{"formula": "Sc7CuCl12", "sg": "R-3", "xc": "r2SCAN", "V/N [Å³ per atom]": 23}
{"formula": "Sr2Fe(PO4)3", "sg": "C2/c", "xc": "r²SCAN+U", "V/N [Å³ per atom]": 13}
{"formula": "Pt2Rh9Ru", "sg": "P4/mmm", "xc": "r2SCAN", "V/N [Å³ per atom]": 14}
{"formula": "Zn2Ni9Hf", "sg": "P4/mmm", "xc": "r2SCAN", "V/N [Å³ per atom]": 12}
{"formula": "CrFeMg14O16", "sg": "Pmmm", "xc": "r²SCAN+U", "V/N [Å³ per atom]": 9}
{"formula": "Ir2CaSi2", "sg": "P4/nmm", "xc": "r2SCAN", "V/N [Å³ per atom]": 17}
{"formula": "C20H15NO3", "sg": "P-1", "xc": "r²SCAN+rVV10", "V/N [Å³ per atom]": 9}
{"formula": "In4Au2Sr3", "sg": "C2/m", "xc": "r2SCAN", "V/N [Å³ per atom]": 28}
{"formula": "Mg7Rh3", "sg": "C2/m", "xc": "r2SCAN", "V/N [Å³ per atom]": 17}
{"formula": "Hg2Ba", "sg": "P6/mmm", "xc": "r2SCAN", "V/N [Å³ per atom]": 32}
{"formula": "K3IO5", "sg": "P4/nmm", "measured": "K3IO5 (P4/ncc): volume = 17.67 Å³/atom (diffraction)", "xc": "r2SCAN", "V/N [Å³ per atom]": 18}
{"formula": "CuRhMg4La2", "sg": "Amm2", "xc": "r2SCAN", "V/N [Å³ per atom]": 23}
{"formula": "Ga2GeTe4", "sg": "I-4", "xc": "r²SCAN+rVV10", "V/N [Å³ per atom]": 33}
{"formula": "Ca2MnIrO6", "sg": "P21/m", "xc": "r²SCAN+U", "V/N [Å³ per atom]": 11}
{"formula": "Dy4FeGa12", "sg": "Im-3m", "measured": "volume = 18.29 Å³/atom (298 K, diffraction)", "xc": "r2SCAN", "V/N [Å³ per atom]": 18}
{"formula": "SnTi", "sg": "Pnma", "xc": "r2SCAN", "V/N [Å³ per atom]": 20}
{"formula": "CaLaPd2As2", "sg": "P-3m1", "xc": "r2SCAN", "V/N [Å³ per atom]": 22}
{"formula": "FrTl2NbS4", "sg": "I-42m", "xc": "r²SCAN+rVV10", "V/N [Å³ per atom]": 31}
{"formula": "VNp3Na4S8", "sg": "R-3m", "xc": "r2SCAN", "V/N [Å³ per atom]": 22}
{"formula": "AuMgSc", "sg": "Pnma", "xc": "r2SCAN", "V/N [Å³ per atom]": 20}
{"formula": "C15H14BrNO2", "sg": "P-1", "xc": "r²SCAN+rVV10", "V/N [Å³ per atom]": 10}
{"formula": "PbSHBr", "sg": "C2/m", "xc": "r²SCAN+rVV10", "V/N [Å³ per atom]": 23}
{"formula": "Sc4PN2", "sg": "Cmcm", "xc": "r2SCAN", "V/N [Å³ per atom]": 15}
{"formula": "InKBr3", "sg": "P-3", "xc": "r²SCAN+rVV10", "V/N [Å³ per atom]": 33}
{"formula": "ZrS2Br12", "sg": "R-3m", "xc": "r²SCAN+rVV10", "V/N [Å³ per atom]": 37}
{"formula": "Ag2HfAs2O6", "sg": "C2/m", "xc": "r2SCAN", "V/N [Å³ per atom]": 17}
{"formula": "KC4N3", "sg": "P-1", "xc": "r2SCAN", "V/N [Å³ per atom]": 18}
{"formula": "TiMn3Li3O8", "sg": "P-1", "xc": "r²SCAN+U", "V/N [Å³ per atom]": 10}
{"formula": "Mn3MgF8", "sg": "Pm-3m", "xc": "r²SCAN+U", "V/N [Å³ per atom]": 11}
{"formula": "AcRbTe2O8", "sg": "C2/m", "xc": "r2SCAN", "V/N [Å³ per atom]": 16}
{"formula": "KSb2F7", "sg": "P21/c", "measured": "volume = 16.87 Å³/atom (diffraction)", "xc": "r²SCAN+rVV10", "V/N [Å³ per atom]": 16}
{"formula": "ZrTa2B4", "sg": "Immm", "xc": "r2SCAN", "V/N [Å³ per atom]": 11}